{"formula": "Ag3Cu3In2", "sg": "Pmm2", "xc": "PBE+D3(BJ)", "density of states within about 0.2 eV of the Fermi energy [states/eV per atom]": 0.297}
{"formula": "K4CdP2", "sg": "No. 166", "xc": "revPBE+D3(BJ)", "average volume per atom [Å^3/atom]": 35}
{"formula": "Ge2SbAlS5", "case": "two-dimensional crystal", "xc": "RPBE", "remark": "doubtful", "ionization potential [eV]": 4.6}
{"formula": "Ga3PAs2", "sg": "No. 156", "xc": "GGA-PBEsol", "bulk modulus K [GPa]": 74}
{"formula": "Al2PSb", "sg": "No. 160", "case": "at 8 GPa", "xc": "r²SCAN", "hole effective mass (harmonic mean over directions) [m_e]": 0.247}
{"formula": "Mg2CdZnO4", "sg": "No. 123", "xc": "GGA-PBEsol", "formation energy [eV/atom]": -1.9}
{"formula": "CaCuO2", "sg": "P4/mmm", "case": "+3.6% biaxial strain in the (001) plane, other dimensions held", "xc": "MACE-MPA-0 (machine-learned potential)", "E_strained − E_unstrained [meV/atom]": 37.55, "average in-plane stress (tensile positive) [GPa]": 12.78}
{"formula": "GaS", "sg": "No. 166", "case": "+1.2% biaxial strain in the (0001) plane", "measured": "unstrained GaS (3-layer polytype, R-3m): a = 3.605, c = 23.45 Å (powder X-ray diffraction); unstrained GaS (hexagonal (lamellar), P63/mmc): density 3.86 g/cm³", "xc": "PBE+D3(BJ)", "unit-cell edge length a [Å]": 3.660, "c [Å]": 22.92, "mass density [g/cm3]": 3.814, "⟨dNN⟩ [Å]": 2.369, "min. Ga–1NN distance [Å]": 2.369, "longest center-to-vertex distance in the Ga coordination polyhedron [Å]": 2.450}
{"formula": "CrAsS4", "case": "two-dimensional crystal, +1.5% biaxial strain in its plane", "xc": "GGA-PBE", "remark": "not the ground state", "total magnetic moment per atom [Bohr magnetons per atom]": 0.5}
{"formula": "Fe3Pb", "sg": "No. 225", "xc": "PET-OMat-S (machine-learned potential)", "lowest zone-centre optic mode frequency (negative when imaginary) [cm^-1]": 137.0}
{"formula": "Ag5NI2", "sg": "No. 166", "xc": "PET-OMat-S (machine-learned potential)", "remark": "without LO-TO splitting", "highest phonon wavenumber at q = 0 (without LO–TO splitting) [cm^-1]": 423}
{"formula": "Si2N2O", "sg": "Cmc21", "case": "-0.8% biaxial strain in the (001) plane", "xc": "r²SCAN", "calculated bandgap [eV]": 5.7}
{"formula": "RuCu", "sg": "P-6m2", "xc": "GGA-PBEsol", "formation energy [eV/atom]": 0.3}
{"formula": "Li2BiNbO6", "sg": "R3", "xc": "WC", "electron band mass [m_e]": 0.73}
{"formula": "Cd4ZnSe4Te", "sg": "R3m", "case": "+1% uniaxial strain along [0001]", "xc": "Stillinger-Weber (force field)", "average volume per atom [Å^3/atom]": 28}
{"formula": "Cd4SeSTe2", "sg": "P4/mmm", "xc": "PET-OMat-S (machine-learned potential)", "bulk modulus K [GPa]": 53}
{"formula": "SnTiO4", "sg": "No. 31", "xc": "revPBE", "remark": "doubtful: it includes the strain energy of another functional's geometry", "formation energy [eV/atom]": -2.1}
{"formula": "LaBiLu2O6", "sg": "P-3m1", "xc": "SevenNet-0 (machine-learned potential)", "remark": "without LO-TO splitting", "highest phonon wavenumber at q = 0 (without LO–TO splitting) [cm^-1]": 557}
{"formula": "Ag3SnP7", "sg": "P21/m", "xc": "LDA", "formation energy [eV/atom]": -0.1}
{"formula": "GeSiO4", "sg": "Pmn21", "xc": "GGA-PBEsol", "longest center-to-vertex distance in the Ge coordination polyhedron [Å]": 1.933}
{"formula": "GaAlP2", "sg": "No. 115", "case": "+1.5% uniaxial strain along [100]", "xc": "GGA-PBEsol", "total (electronic + ionic) dielectric constant": 12}
{"formula": "KLaHf2O6", "sg": "No. 25", "xc": "GGA-PBEsol", "calculated min. direct gap [eV]": 3.709}
{"formula": "GaBP2", "sg": "No. 156", "xc": "WC", "remark": "doubtful: the gap is so narrow that the bands may be inverted", "electron band mass [m_e]": 0.32}
{"formula": "wurtzite CdTe", "sg": "No. 186", "xc": "PET-OMat-S+D3(BJ) (machine-learned potential)", "lowest zone-centre optic mode frequency (negative when imaginary) [cm^-1]": 24.60}